First-principles data

Heusler Co2MnSi (Fm-3m); hybrid DFT (HSE06); lattice constant a 5.601 Å [measured: a = 5.654 Å (L2_1 Heusler)]
orthorhombic YTiO₃; HSE06+D3; lattice constant a 5.674 Å; lattice constant b 7.503 Å; lattice constant c 5.259 Å [measured: a = 5.679 Å (293 K, diffraction, on the paper's own axes)]
Sr-åkermanite (strontium magnesium disilicate) (P4̄2₁m, no. 113); MS2; lattice constant a 8.007 Å; lattice constant c 5.160 Å [measured: a = 8.011, c = 5.164 Å (295 K, powder XRD)]
Ba₂BiInS₅ (Cmc2₁, no. 36); LAK; lattice constant a 4.235 Å; lattice constant b 18.791 Å; lattice constant c 13.059 Å [measured: a = 4.253, b = 18.252, c = 12.685 Å (293 K, diffraction, on the paper's own axes)]
alpha-magnesium bismuthide; DFT (r2SCAN); lattice constant a 4.657 Å; lattice constant c 7.397 Å [measured: a = 4.666, c = 7.401 Å (D5_2 (La2O3 type))]
InI (Cmcm); LAK; lattice constant a 4.978 Å; lattice constant b 13.592 Å; lattice constant c 5.164 Å [measured: a = 4.763, b = 12.781, c = 4.909 Å (diffraction, on the paper's own axes)]
α-yttrium trialuminide; DFT (PBE); lattice constant a 6.317 Å; lattice constant c 4.573 Å [measured: a = 6.276, c = 4.582 Å]
magnesium aluminate spinel; r2SCAN+D3; lattice constant a 8.059 Å [measured: a = 8.08 Å]